DFT results

CuInTe2 (copper indium telluride) [I-42d, #122] by PBEsol => maximum zone-centre phonon frequency ω_max of the modelled cell 180.1 cm^-1
NaBiW2O8 (sodium bismuth tungstate) [I-4, #82] by WC => E_f -2.1 eV/atom
AgAsEu4 [Cmmm, #65] by r2SCAN+D3(BJ) => v_t (polycrystal) 1.595 km s⁻¹, Debye characteristic temperature from elastic data 168.8 K
MoPt3 [I4/mmm, #139] by r2SCAN+SOC => V/N 15 Å³/atom
CuSiO3 (copper metasilicate) [Pmma, #51], +3% uniaxial strain along [010] by r2SCAN+rVV10 (remark: not the ground state) => theoretical energy gap 1.3 eV; vs observed: unstrained CuSiO3 (dehydrated dioptase, R-3): band gap 3.52 eV (powder, 300 K, UV-VIS reflectance)
Zn3HgS3Te [Pmm2] by Stillinger-Weber (force field) => G_VRH 21.42 GPa, polycrystalline Young's modulus (Hill) 59.07 GPa, isotropic Poisson ratio (VRH) 0.379, polycrystalline P-wave velocity 4.435 km s⁻¹, v_t (polycrystal) 1.959 km s⁻¹, Debye characteristic temperature from elastic data 231.2 K
O4SiSn [Pmmm, #47] by PBEsol => E_f -2.0 eV/atom
CSi2Sn3 [Imm2, #44] by PBEsol => frequency of the lowest Γ-point optical mode (negative values denote imaginary frequencies) 18.09 cm^-1
GaMgRh2 [Fm-3m, #225] by N12 => V/N 14 Å³/atom
W3Pt6Co2Cu [Cmmm] by PBEsol => WPt2Cu–WPt2Co mixing energy (P4/mmm endmembers as reference) 10.81 meV/atom, isotropic Poisson ratio (VRH) 0.287, polycrystalline P-wave velocity 4.847 km s⁻¹, v_t (polycrystal) 2.648 km s⁻¹, Debye characteristic temperature from elastic data 363.7 K
CFe2Ga [C2/m, #12] by r2SCAN (remark: not the ground state; without LO-TO splitting) => highest Γ-point phonon frequency 624 cm^-1
Cr7Ir [I4/mmm, #139] by AM05 (remark: doubtful: it includes the strain energy of another functional's geometry) => E_f 0.2 eV/atom